Simulation summary

FeGe2 (space group I4/mcm) was studied in TM, where its density of states N(E) averaged over approximately E_F ± 0.2 eV equals 0.410 states/eV per atom, its spin polarisation in the vicinity of the Fermi level equals -1.89 % and its maximum local spin moment equals 1.471 μ_B. Experimentally, it has an ordered moment of 1.2 μB (tetragonal Al2Cu type, for Fe).
HgW8 (space group I4/mmm) (+1.2% [001] uniaxial strain) was studied in DFT-PBEsol, where its density of states N(E) averaged over approximately E_F ± 0.2 eV equals 0.753 states/eV per atom, its strain energy per atom equals 2.192 meV/atom and its uniaxial stress (+ tensile, − compressive) equals 3.663 GPa.
Within DFT (LDA), rock-salt gallium(II) telluride (space group Fm-3m) (-2% [111] uniaxial strain) is found to have a density of states N(E) averaged over approximately E_F ± 0.2 eV of 0.379 states/eV per atom, a mean carrier speed at the Fermi energy of 11.94 10⁵ m/s, a strain energy per atom of 1.446 meV/atom and a uniaxial stress (+ tensile, − compressive) of -1.051 GPa.
AlCoNiTi (space group F-43m) was studied in DFT-PBEsol, where its density of states N(E) averaged over approximately E_F ± 0.2 eV equals 0.904 states/eV per atom, its mean carrier speed at the Fermi energy equals 2.682 10⁵ m/s, its Voigt–Reuss–Hill shear modulus equals 69.66 GPa, its E_Hill equals 186.3 GPa, its stiffness matrix element C11 equals 235.2 GPa and its stiffness matrix element C12 equals 168.0 GPa.